formula; space group; case; theory; remark; result; experimental value
HfTiMo₂Si₄; Pm; -; HISS; -; density of states within about 0.2 eV of the Fermi level 0.179 states/eV per atom; -
BeZn₃STe₃; R3m; -; r²SCAN+D3(BJ)-ATM; without LO-TO splitting; highest zone-center phonon 433 cm⁻¹; -
Zr3TaV4Ge4; I4mm; -; PET-MAD-S 1.6 (machine-learned potential); -; "shear modulus (Hill average) 53.69 GPa; Young's modulus (Hill average) 143.7 GPa; elastic constant C11 306.2 GPa; elastic constant C12 40.39 GPa; elastic constant C13 85.37 GPa; elastic constant C33 295.8 GPa"; -
BaZn2SiGe; Imm2; on the lattice of BaZn2AlGe; r2SCAN; -; "density of states within about 0.2 eV of the Fermi level 0.219 states/eV per atom; Drude plasma energy (mean over directions) 2.706 eV; resistivity times mean free path, ρλ (mean over directions) 46.47 10⁻¹⁶ Ω m²"; -
In₂AlP₂As; I-4m2; -; PET-OMat-S (machine-learned potential); -; formation energy -0.34 eV per atom; -
Hf2CS; R3m; -; r2SCAN; doubtful; "resistivity from phonons at 300 K (in the basal plane) 29.90 μΩ cm; resistivity from phonons at 300 K (along c) 62.54 μΩ cm; electron-phonon coupling constant λ 0.105; electrons' mean free path at 300 K 26.10 nm"; -
TiNi₅Al₄; P4/mmm; -; HSE06; -; volume 12.1 Å³ per atom; -
In₃Al₂NSb₄; R3m; -; r2SCAN; -; formation energy -0.09 eV per atom; -
Ag₂ZnGeSe₂S₂; C2; -; LDA; -; formation energy -0.35 eV per atom; -
FeIn₃; P4₂/mnm; -; LDA; doubtful: it includes the strain energy of another functional's geometry; formation energy -0.03 eV per atom; -
Sc2SnC; R-3m; -; r2SCAN; -; formation energy -0.82 eV per atom; -
SnC; P4₂/mnm; uniaxial [001] strain of +1%; HSE06; doubtful: the pseudopotential, basis or grid may have caused an error; calculated band gap 2.48 eV; -
Ag₂CdSiS₄; Pmn2₁; +1.6% isotropic strain within the (010) plane; HSE06; -; volume 22.8 Å³ per atom; -
trigonal silver fulminate (AgNCO); -; at 4 GPa; HSE06; -; volume 15.2 Å³ per atom; AgNCO (R-3) at ambient pressure: volume 16.27 Å³/atom (diffraction)
zircon-type BiVO₄; -; -1.6% isotropic strain within the (001) plane; HISS; -; calculated band gap 4.04 eV; -
VCrIr₃Ni₃; P-6m2; -; PBEsol; -; bulk modulus 290 GPa; -
SrBi2Al2O7; R32; -; r2SCAN; -; volume 16.6 Å³ per atom; -
CdHg₂Zn₂Te₅; R3m; -; HSE06; -; calculated smallest direct gap 0.767 eV; -
VWSb₄; Cm; -; AM05; -; calculated band gap 0.00 eV; -
thortveitite-type In₂Ge₂O₇; -; +1.5% biaxial (001) strain at constant perpendicular cell length; HSE06; -; calculated smallest direct gap 3.618 eV; unstrained In2Ge2O7 (C2/m): band gap 4.43 eV
Li₂GaBS₄; I-4; -; HSE06; -; "density 2.662 g/cm³; mean distance to the nearest neighbour 2.102 Å; lattice constant a 5.456 Å; lattice constant c 9.330 Å; mean distance from the Ga site to its 4 nearest neighbours 2.286 Å"; -
BiTeF; P6₃mc; -; PBEsol; without LO-TO splitting; highest zone-center phonon 212 cm⁻¹; -
alpha-Ti; P63/mmc; +0.5% biaxial strain in the (10-10) plane; r2SCAN; -; phonon-limited resistivity at 300 K 47.8 μΩ cm; unstrained Ti (P63/mmc): resistivity 42 μΩ cm (293 K, handbook value)
TiNbMoZn; P4mm; -; HSE06; -; bulk modulus 159 GPa; -